Am2(CO3)2(C2O4)·2H2O [Amm2] was studied in HSE06, where its calculated band gap equals 3.35 eV. monoclinic CrP2S7 [C2] was studied in HSE06, where its calculated band gap equals 0.00 eV. hexagonal La2RhAs2 [P6_3/mmc] was studied in r2SCAN+rVV10, where its calculated band gap equals 0.00 eV. trigonal CsTlMoBr6 [P-31c] was studied in HSE06, where its calculated band gap equals 1.07 eV. TiCu4Zn [F-43m] was studied in r2SCAN, where its calculated band gap equals 0.00 eV. monoclinic C11H7N5 [Cc] was studied in HSE06, where its calculated band gap equals 3.71 eV. Within HSE06, spinel MnIn2O4 is found to have a calculated band gap of 2.38 eV. Within r2SCAN, Ba2Al4Ge3Si [P-4m2] is found to have a calculated band gap of 0.00 eV. CsAlGeO4 [Imm2] was studied in HSE06, where its calculated band gap equals 5.65 eV. rhombohedral Zr3Cr2Mn7 [R-3m] was studied in r2SCAN, where its calculated band gap equals 0.00 eV. Within HSE06, triclinic Sr2Cu2CoO7 [P1] is found to have a calculated band gap of 0.00 eV. Ba2OTe [P4/nmm] was studied in GW (G0W0 from r2SCAN), where its calculated band gap equals 3.26 eV. In the lab, it shows a band gap of 2.93 eV (single crystal, optical absorption edge).